{"formula": "tetragonal FeTaMoO6 (iron tantalum molybdenum oxide)", "sg": "P4_2nm", "xc": "r²SCAN+U", "volume [Å³ per atom]": 11.4}
{"formula": "monoclinic CsRb2Cu2Cl6 (cesium rubidium copper chloride)", "sg": "C2/m", "xc": "r²SCAN+U+rVV10", "volume [Å³ per atom]": 31.8}
{"formula": "tetragonal Cs2Hg2CrBr4 (cesium mercury chromium bromide)", "sg": "I4/mmm", "xc": "r²SCAN+rVV10", "volume [Å³ per atom]": 33.1}
{"formula": "tetragonal intermetallic CrRh2Au", "sg": "P4/mmm", "xc": "r2SCAN meta-GGA", "volume [Å³ per atom]": 14.5}
{"formula": "C3H10CdCl2O2S", "sg": "Pna21", "xc": "r²SCAN+rVV10", "volume [Å³ per atom]": 11.6, "experiment": "volume = 11.84 Å³/atom (150 K, diffraction)"}
{"formula": "orthorhombic ScAu2Si (scandium gold silicide)", "sg": "Cmcm", "xc": "r2SCAN meta-GGA", "volume [Å³ per atom]": 17.5}
{"formula": "triclinic C12H10Br2N2Zn", "sg": "P-1", "xc": "r²SCAN+rVV10", "volume [Å³ per atom]": 11.7}
{"formula": "monoclinic Pd8Cu2Te (palladium copper telluride)", "sg": "C2/m", "xc": "r2SCAN meta-GGA", "volume [Å³ per atom]": 14.9}